With r2SCAN+D4, we obtain for CdSb4Te7 (P-3m1, No. 164) an average volume per atom of 32 Å³/atom.

With DFT (r2SCAN), we obtain for UNiIr2 (P4/mmm) an average volume per atom of 16 Å³/atom.

With DFT (r2SCAN), we obtain for PdSiS3 (C2/m, No. 12) an average volume per atom of 26 Å³/atom.

With DFT (PBEsol), we obtain for Ni3InSn2 (P6/mmm, No. 191) an average volume per atom of 17 Å³/atom.

With DFT (r2SCAN), we obtain for Tm4NiIn (F-43m, No. 216) an average volume per atom of 24 Å³/atom.

When AgInS2 (I-42d) is measured, the volume is 24.16 Å³/atom (diffraction). Calculations on chalcopyrite silver indium disulfide (I-42d, No. 122) with HSE06+D3 yield an average volume per atom of 24 Å³/atom.

Calculations on SmBiO4 (I41/a, No. 88) with hybrid DFT (HSE06) yield an average volume per atom of 14 Å³/atom.

With DFT (r2SCAN), we obtain for Zr2BN (Cmcm, No. 63) an average volume per atom of 13 Å³/atom.

Measurements on Ba2MnO3 (Cc) find a volume of 17.88 Å³/atom (diffraction). Calculations on Ba2MnO3 (C2/c, No. 15) with DFT (r2SCAN) yield an average volume per atom of 17 Å³/atom.

With DFT (r2SCAN), we obtain for Mg6Cd3Tl (P21/m) an average volume per atom of 22 Å³/atom.

With r2SCAN+rVV10, we obtain for Cd4Te3S (P3m1, No. 156) an average volume per atom of 32 Å³/atom.

With r2SCAN+rVV10, we obtain for Ca2Sn2Bi (Cmmm, No. 65) (no spin) an average volume per atom of 29 Å³/atom.

Calculations on Na5Co3F12 (P-62m) with r2SCAN+U yield an average volume per atom of 12 Å³/atom.

With r2SCAN+U, we obtain for SrMgFe(PO4)2 (P-1, No. 2) an average volume per atom of 12 Å³/atom.

Calculations on BiSbTe3 (R3m, No. 160) with r2SCAN+rVV10 yield an average volume per atom of 34 Å³/atom.

Calculations on Mg3FeAl3Ge2 (P-62m, No. 189) with DFT (r2SCAN) yield an average volume per atom of 17 Å³/atom.

With r2SCAN+rVV10, we obtain for NaInCl3 (P-31m, No. 162) an average volume per atom of 31 Å³/atom.

With DFT (r2SCAN), we obtain for CuHg2AlTe4 (Pmn21) an average volume per atom of 31 Å³/atom.

In the lab, AuSn (P63/mmc) shows a volume of 22.35 Å³/atom (diffraction). With rev-vdW-DF2, we obtain for delta-AuSn an average volume per atom of 23 Å³/atom.

With r2SCAN+rVV10, we obtain for BaCu2SiS4 (I222, No. 23) an average volume per atom of 22 Å³/atom.

With DFT (r2SCAN), we obtain for NaSrZrSbO6 (F-43m, No. 216) an average volume per atom of 13 Å³/atom.

Calculations on ZrNbSi (I4/mmm, No. 139) with DFT (PBEsol) yield an average volume per atom of 18 Å³/atom.

Calculations on ZrMoN2 (Pnma, No. 62) with DFT (r2SCAN) yield an average volume per atom of 11 Å³/atom.

With DFT (r2SCAN), we obtain for Fe4GeAs3 (Pm, No. 6) an average volume per atom of 14 Å³/atom.

Calculations on CoPdAs4 (P2/m, No. 10) with DFT (r2SCAN) yield an average volume per atom of 17 Å³/atom.

With r2SCAN+rVV10, we obtain for AgNb2Te4 (Pm) an average volume per atom of 26 Å³/atom.

Calculations on beta-tricalcium dinitride with DFT (r2SCAN) yield an average volume per atom of 18 Å³/atom.

With r2SCAN+rVV10, we obtain for Sc2Bi (P4/nmm) an average volume per atom of 24 Å³/atom.

With DFT (r2SCAN), we obtain for Cu4HfTe4 (I-42m, No. 121) an average volume per atom of 25 Å³/atom.

With DFT (r2SCAN), we obtain for NaGd2Te3 (C2/m, No. 12) an average volume per atom of 31 Å³/atom.

With DFT (PBEsol), we obtain for Hf2AsTe2 (R-3m, No. 166) an average volume per atom of 25 Å³/atom.

Calculations on Pt2B (P63/mmc, No. 194) with DFT (r2SCAN) yield an average volume per atom of 13 Å³/atom.